monoclinic Rb2BeCl4 [P21/m, No. 11] / PBE / volume per atom: 31.5 Å^3/atom
orthorhombic LiMnS2 [Pnnm, No. 58] / r2SCAN / volume per atom: 16.3 Å^3/atom
cubic Nd3Cu3Sb4 [I-43d, No. 220] / r2SCAN+rVV10 / ρ_calc: 8.08 g/cc / energy above the convex hull of competing phases: -9 meV per atom
cubic lutetium oxyhydride (LuHO) [F-43m, No. 216] / r2SCAN+rVV10 / formation energy per atom: -2.52 eV per atom
Co3F8 [C2/m], start: HSE06 / DFT (HSE06) / HSE06 starting-point band gap for G0W0: 2.02 eV
tetragonal SrPtSi3 [I4mm, No. 107] / r2SCAN+rVV10 / ρ_calc: 6.65 g/cc / energy above the convex hull of competing phases: -31 meV per atom / atomisation energy per atom: 5.21 eV per atom / electronic density of states at the Fermi level N(EF): 0.29 per eV per atom
tetragonal NaTlF2 [P4/mmm, No. 123] / r2SCAN / volume per atom: 17.9 Å^3/atom
monoclinic Cs2LiV3N6 [C2, No. 5] / a learned potential, on a structure that the potential relaxed and DFT didn't / MLIP-relaxed volume (no DFT relaxation): 16.08 Å^3/atom / MLFF formation energy E_form of the MLFF-optimised structure without DFT re-optimisation: -0.599 eV per atom / ML-potential decomposition energy (negative if stable, structure relaxed by the potential and not by DFT): 168 meV per atom
trigonal VPdP8 [P-31c, No. 163] / r2SCAN / maximum on-site magnetic moment: 1.21 μ_B / volume magnetization μ0M: 0.08 T / spin polarization ratio at the Fermi energy (absolute value): 62 % / magnetic energy difference ΔE = E_other − EFM (lowest-energy other order): 38 meV per magnetic atom
KMn4AsSe3 [Amm2] / r2SCAN+rVV10 / formation energy per atom: -0.86 eV per atom
KBiIn2O6 [C2/m] / r2SCAN / rigidity modulus: 25 GPa / tensile modulus: 63 GPa
monoclinic FeCo5Ge4 [Cm, No. 8] / PBE / formation energy per atom: -0.15 eV per atom
tetragonal lithium magnesium nitride (LiMgN) [I-4, No. 82] / r2SCAN / formation energy per atom: -0.76 eV per atom
orthorhombic La6OsInPb [Immm, No. 71] / r2SCAN / ρ_calc: 7.51 g/cc / energy above the convex hull of competing phases: 48 meV per atom / atomisation energy per atom: 4.52 eV per atom / electronic density of states at the Fermi level N(EF): 0.96 per eV per atom
cubic Laves phase YPt2 / PBE / volume per atom: 19.0 Å^3/atom [measured: volume 18.22 Å³/atom (diffraction)]
half-Heusler GdPtBi / r2SCAN+rVV10 / magnetic moment per atom: 0.00 μ_B/atom [measured: saturation moment per atom 2.167 μB (single crystal, in a saturating field, 1.4 K, high-field magnetisation)]
cubic La2MnAl [Fm-3m, No. 225] / r2SCAN / maximum on-site magnetic moment: 4.50 μ_B / volume magnetization μ0M: 0.00 T / spin polarization ratio at the Fermi energy (absolute value): 0.0 % / magnetic energy difference ΔE = E_other − EFM (lowest-energy other order): -9.7 meV per magnetic atom
monoclinic N2S3O2 [C2/c, No. 15] / HSE06 / calculated electronic band gap: 2.15 eV
hexagonal manganese selenide (MnSe) [P63mc, No. 186] / r2SCAN / calculated lowest direct bandgap: 2.46 eV [measured: MnSe (P63mc): band gap 3.5 eV (nanostructure, optical gap)]
monoclinic Bi5Se2S3I5 [Cm, No. 8] / r2SCAN+D4 / ρ_calc: 6.08 g/cc / energy above the convex hull of competing phases: 25 meV per atom
orthorhombic Mg2OTe [Pna21, No. 33] / PBE / ρ_calc: 3.94 g/cc / energy above the convex hull of competing phases: 126 meV per atom / atomisation energy per atom: 3.79 eV per atom
AgBi2VO6 [P21] / r2SCAN / formation energy per atom: -1.61 eV per atom
monoclinic MoReCl7 [P2/c, No. 13] / r2SCAN+U+rVV10 / ρ_calc: 4.13 g/cc / energy above the convex hull of competing phases: 10 meV per atom
CsRb2Au3P2 [R-3m] / HSE06 / calculated electronic band gap: 1.81 eV